First-principles data

At the r²SCAN+rVV10 level, Zr₂WTiTe₈ (#12) (under biaxial strain of -3% in the (100) plane) shows a mean atomic volume of 27.3 A^3/atom.
According to RPA@PBEsol, TiPt₂Al (#123) (remark: doubtful: it includes the strain energy of another functional's geometry) has a formation enthalpy of -0.99 eV per atom.
According to r²SCAN, wolframite-type gallium tantalate (under biaxial strain of +2% in the (001) plane) has a calculated Eg of 4.05 eV. As measured, unstrained GaTaO4 (P2/c) has a band gap of 4.61 eV (powder, diffuse reflectance).
According to PBEsol, γ-titanium aluminide (#123) (+1.5% [110]/[001] shear strain) has a DOS within ~0.2 eV of EF of 0.914 states/eV per atom, a mean Fermi velocity ⟨vF⟩ of 3.663 10⁵ m/s, a ΔE vs. the undeformed cell of 1.335 meV atom⁻¹ and a τ_shear of 1.804 GPa.
According to rev-vdW-DF2, MoVTe4 (P-3m1) (-2% biaxial strain in the (0001) plane) has a DOS within ~0.4 eV of EF of 0.498 states/eV per atom, a near-EF spin polarization of -4.20 %, a maximum site-projected spin moment of 0.772 Bohr magnetons, a ΔE vs. the undeformed cell of 8.664 meV atom⁻¹ and an average in-plane stress (tensile positive) of -2.706 GPa.
According to HSE06, N-Nb2O5 (C2/m) (-3.6% biaxial strain in the (001) plane) has a calculated Eg of 3.45 eV. Measurements on unstrained Nb2O5 (amorphous) find a band gap of 3.4 eV.
According to r²SCAN, NaLiCuF6 (P-31c) has a formation enthalpy of -2.14 eV per atom.
At the PBEsol level, Ti₂PtNiSi₂ (#160) shows a shear sound speed (polycrystalline) of 3.360 km/s and a Debye temperature ΘD from the average sound velocity of 449.4 K.
According to PBEsol, Mg₅MnPt₆ (#71) (remark: not the ground state; without LO-TO splitting) has a highest phonon wavenumber at q = 0 (without LO–TO splitting) of 342 1/cm.
According to r²SCAN, ZnSnCl₆ (#148) has a calculated minimum direct band gap of 2.401 eV.
At the r²SCAN level, RbBi₂ (#227) shows a mean atomic volume of 36.9 A^3/atom.
At the PBEsol level, AgF₂H (#166) ((0001) in-plane biaxial strain of +2%, no out-of-plane cell relaxation) (remark: without LO-TO splitting) shows a highest phonon wavenumber at q = 0 (without LO–TO splitting) of 1508 1/cm.
According to PET-OMAD-S (machine-learned potential), sodium bismuth sulfide (#166) (starting from the R3̄m structure) has a mean atomic volume of 23.5 A^3/atom.
According to PBEsol, Sr₂CaSe₃ (#63) (+2.25% [001]/[010] shear strain) (remark: doubtful) has an electron band mass of 0.50 m0.
At the r²SCAN level, MoTlF₆ (#225) shows a DOS within ~0.2 eV of EF of 1.040 states/eV per atom, a near-EF spin polarization of 100 % and a maximum site-projected spin moment of 0.882 Bohr magnetons.
According to OFR2, GeBi₂Se₄ (#166) (under biaxial strain of -0.8% in the (0001) plane) has a DOS within ~0.2 eV of EF of 0.447 states/eV per atom.
According to HSE06, LuBiO₄ (#14) has a unit-cell edge length a of 7.703 Å, a lattice parameter b of 5.377 Å, a length of lattice vector c of 7.662 Å, a mass per unit volume of 9.449 g/cm³, a ⟨dNN⟩ of 2.085 Å and an angle between the a and c axes of the conventional cell of 97.19 degrees.
At the PET-OMat-S (machine-learned potential) level, Mn2Fe2Pt4Ni5 (Cm) shows a mean atomic volume of 13.0 A^3/atom.
At the PET-OMAD-S (machine-learned potential) level, Mg2Sc2Ti (I4/mmm) (+0.75% shear strain between [001] and [110]) (remark: doubtful: it relaxed to a cell whose proportions differ from the given one's by over 8%) shows a ΔE vs. the undeformed cell of 0.163 meV atom⁻¹ and a τ_shear of 0.326 GPa.
At the r²SCAN level, Ti₂FeN (#166) shows a DOS within ~0.2 eV of EF of 0.538 states/eV per atom, a mean Fermi velocity ⟨vF⟩ of 2.804 10⁵ m/s, a near-EF spin polarization of 16.24 %, an elastic stiffness constant C11 of 342.9 GPa, an elastic stiffness constant C12 of 101.8 GPa and an elastic stiffness constant C13 of 57.93 GPa.
According to r²SCAN, Rb₂KNaCu₂As₂ (#6) has a mean atomic volume of 28.3 A^3/atom.
At the LDA level, TaPt₄Se₁₀ (#12) shows a DOS within ~0.4 eV of EF of 0.357 states/eV per atom.
At the r²SCAN level, Ti₂Nb₅ (#166) shows a mass per unit volume of 7.504 g/cm³, a ⟨dNN⟩ of 2.802 Å, a unit-cell edge length a of 4.650 Å, a length of lattice vector c of 19.86 Å and an average distance from the Nb site to its first coordination shell of 2.982 Å.
At the v2-sregTM level, C₁₀H₈Cl₂AgI₂N₂ (#2) (under biaxial strain of -1.2% in the (001) plane) shows a calculated Eg of 0.00 eV.